{"compound": "tetragonal SrHfO3", "space_group": "I4/mcm", "method": "r2SCANh", "computed band-gap energy [eV]": 5.57, "lab value": "SrHfO3 (cubic perovskite, Pm-3m): band gap = 6.1 eV"}
{"compound": "K4CdP2", "space_group": "R-3m, No. 166", "method": "GGA-PBE", "formation energy per atom [eV/atom]": -0.38}
{"compound": "CaBi2Al2O7", "space_group": "R32", "method": "HSE", "computed band-gap energy [eV]": 4.58}
{"compound": "CaH(BH4)", "space_group": "P3m1", "method": "r²SCAN", "mean atomic volume [Å³/atom]": 8.8}
{"compound": "Tl3TaS4", "space_group": "P-43n, No. 218", "method": "r2SCAN+rVV10", "mean atomic volume [Å³/atom]": 32.1, "lab value": "Tl3TaS4 (I-43m): volume = 28.20 Å³/atom (diffraction)"}
{"compound": "EuIn", "space_group": "Pm-3m, No. 221", "method": "GGA-PBE", "total magnetic moment per atom [Bohr magnetons per atom]": 0.00}
{"compound": "CsTcH8", "space_group": "Cc", "system": "compare: mixture", "method": "RPBE", "volume calculated with the RPBE functional [Å³/atom]": 13.51, "formation energy computed using the RPBE functional [eV/atom]": -0.008}
{"compound": "Pb2HgCrO6", "space_group": "P-1, No. 2", "system": "no spin", "method": "r²SCAN", "volumetric mass density [g/cm³]": 7.35, "E_coh [eV/atom]": 4.09}
{"compound": "ScWOs2B2", "space_group": "P-62m, No. 189", "method": "r²SCAN", "bulk modulus K [GPa]": 302}
{"compound": "RaBr2", "space_group": "P4_2/mnm, No. 136", "method": "r2SCAN+rVV10", "volumetric mass density [g/cm³]": 4.38, "E_coh [eV/atom]": 3.89, "lab value": "RaBr2 (orthorhombic, Pnma): density = 5.79 g/cm³ (298 K)"}
{"compound": "Ba2YPaO6", "space_group": "Fm-3m, No. 225", "method": "r²SCAN", "mean atomic volume [Å³/atom]": 17.0}
{"compound": "MgTeO3", "space_group": "P-31m, No. 162", "method": "GGA-PBE", "volumetric mass density [g/cm³]": 3.16, "ΔE vs. competing phases [meV/atom]": 13, "E_coh [eV/atom]": 4.38}
{"compound": "MnNbO4", "space_group": "P-1, No. 2", "method": "r2SCAN+U", "largest site-resolved magnetic moment [Bohr magnetons]": 3.33, "saturation magnetic polarisation Js [T]": 0.00, "energy by which FM order is favored over the best competing order [meV per magnetic atom]": -17}
{"compound": "BiSeBr", "space_group": "Pnma, No. 62", "method": "HSE", "computed band-gap energy [eV]": 2.25, "lab value": "optical gap = 1.5 eV (light polarised E parallel to c)"}
{"compound": "CsAuO", "space_group": "I4/mmm", "method": "HSE06+D3", "computed minimum direct band gap [eV]": 2.42, "volumetric mass density [g/cm³]": 7.49, "ΔE vs. competing phases [meV/atom]": -27, "lab value": "CsAuO (tetragonal, KAgO type, I-4): density = 7.21 g/cm³ (X-ray)"}
{"compound": "Tl2SeO3", "space_group": "P-3m1", "method": "HSE", "computed band-gap energy [eV]": 3.17}
{"compound": "Tl2TeSe4", "space_group": "Cmcm", "method": "r2SCAN+rVV10", "mean atomic volume [Å³/atom]": 29.1}
{"compound": "K2VF6", "space_group": "I4/mmm", "method": "r²SCAN", "remark": "the magnetic order is undecided", "largest site-resolved magnetic moment [Bohr magnetons]": 0.76, "saturation magnetic polarisation Js [T]": 0.09, "energy by which FM order is favored over the best competing order [meV per magnetic atom]": 0.0}
{"compound": "SrPaTaO6", "space_group": "P-6c2, No. 188", "method": "HSE", "computed band-gap energy [eV]": 5.25}
{"compound": "LiMgMoF6", "space_group": "Cm", "method": "r2SCAN+U", "volumetric mass density [g/cm³]": 3.67}
{"compound": "Ca7Tl3N2", "space_group": "Cmmm, No. 65", "method": "GGA-PBE", "computed band-gap energy [eV]": 0.00}
{"compound": "Hf3As2Te2", "space_group": "R-3m, No. 166", "method": "r2SCAN+rVV10", "total magnetic moment per atom [Bohr magnetons per atom]": 0.00}
{"compound": "CsMnVO4", "space_group": "R-3m, No. 166", "method": "r2SCAN+U", "mean atomic volume [Å³/atom]": 19.8}
{"compound": "GdThPd2", "space_group": "Amm2, No. 38", "method": "r²SCAN", "volumetric mass density [g/cm³]": 10.55, "ΔE vs. competing phases [meV/atom]": -13, "E_coh [eV/atom]": 5.36, "N(EF) [per eV per atom]": 0.72}